Calculated properties

La2O2S (space group P-3m1), on the lattice of Pr2O2S
functional: DFT-PBEsol
average nearest-neighbor distance: 2.443 angstrom
average nearest-neighbor distance at the 4-coordinate La site: 2.339 angstrom

BiSb3S3 (space group R-3m)
functional: optB88-vdW
remark: doubtful: it includes the strain energy of another functional's geometry
E_f: -0.30 eV atom⁻¹

C4Cl6 (space group R-3m), at 4.5 GPa
functional: HSE06+D3
calculated E_gap: 5.05 eV

β-Ga2Se3 (space group Cc), -0.5% uniaxial strain along [010]
functional: DFT-r2SCAN
volume: 25.1 Å³ per atom
measured: unstrained Ga2Se3 (Cc): volume 24.56 Å³/atom (diffraction)

ZnBi2 (space group P-3m1, no. 164)
functional: DFT-r2SCAN
mean Fermi velocity ⟨vF⟩: 7.760 10⁵ m/s

AsS (space group C2/c), at 4.5 GPa
functional: HSE06+D3(BJ)
calculated min. direct gap: 1.726 eV
hole eff. mass (directional harmonic avg.): 0.550 m_0

CrPt4Ni3 (space group I4/mmm, no. 139), -2.4% uniaxial strain along [001]
functional: DFT-r2SCAN
magnetization M: 0.81 μ_B/atom

C10H10Br2N2 (space group P-1, no. 2), at 4 GPa
functional: HSE06+D3(BJ)
calculated min. direct gap: 1.970 eV
hole eff. mass (directional harmonic avg.): 2.132 m_0

Nb2NiPt (space group P2/m, no. 10), +0.75% biaxial strain in the (001) plane
functional: DFT (LDA)
calculated E_gap: 0.00 eV

HgGa2SSe3 (space group P1, no. 1)
functional: DFT-PBEsol
volume: 24.8 Å³ per atom

Cr3In (space group Pm-3n, no. 223)
functional: PBEsol+DMFT
largest persistent d-electron local moment in the paramagnet: 0.397 μ_B
maximum equal-time d-shell moment: 2.150 μ_B
quasi-particle mass in units of the bare band mass: 1.491

CaPb2Hf3O9 (space group Cmmm), at 3 GPa
functional: DFT-r2SCAN
me*: 0.58 m_0

GeSb2SeTe3 (space group Pm, no. 6), -2% biaxial strain in the (001) plane
functional: rev-vdW-DF2
volume: 29.4 Å³ per atom

chalcopyrite silver thiogallate (space group I-42d, no. 122), +1.6% biaxial strain in the (110) plane
functional: DFT-PBEsol
calculated E_gap: 0.89 eV
measured: unstrained AgGaS2 (chalcopyrite, I-42d): band gap 2.69 eV (300 K, direct)

NaHSe (space group P21/m)
functional: DD-PBE0
calculated min. direct gap: 4.362 eV

V2Co (space group P-3m1)
functional: PET-OMat-S (machine-learned potential)
lowest zone-center optical phonon frequency (negative if imaginary): 149.7 cm-1

Zr6FeIn5 (space group Immm)
functional: DFT-PBEsol
magnetization M: 0.12 μ_B/atom

ZrMoSi (space group I4/mmm, no. 139)
functional: DFT-PBEsol
E_f: -0.70 eV atom⁻¹

SnCN2 (space group R-3m)
functional: PET-OMAD-S (machine-learned potential)
volume: 16.1 Å³ per atom

ordered SrSe0.5Te0.5 (space group P4/nmm, no. 129)
functional: DFT-PBEsol
hole eff. mass (directional harmonic avg.): 0.544 m_0

Zr2Ti4TaMoGe4 (space group I4mm, no. 107)
functional: DFT-PBEsol
length of lattice vector a: 5.186 angstrom
unit-cell parameter c: 14.68 angstrom
theoretical density: 7.918 g/cm^3
average nearest-neighbor distance: 2.647 angstrom

Mg3Cu4Al (space group I4/mmm, no. 139)
functional: BLYP
remark: doubtful: it includes the strain energy of another functional's geometry
E_f: -0.20 eV atom⁻¹

MnGa2SbO8 (space group Cmmm, no. 65), at 20 GPa
functional: DFT-PBEsol
magnetization M: 0.17 μ_B/atom

Co2IrNi (space group P4/mmm)
functional: DFT-PBEsol
magnetization M: 1.05 μ_B/atom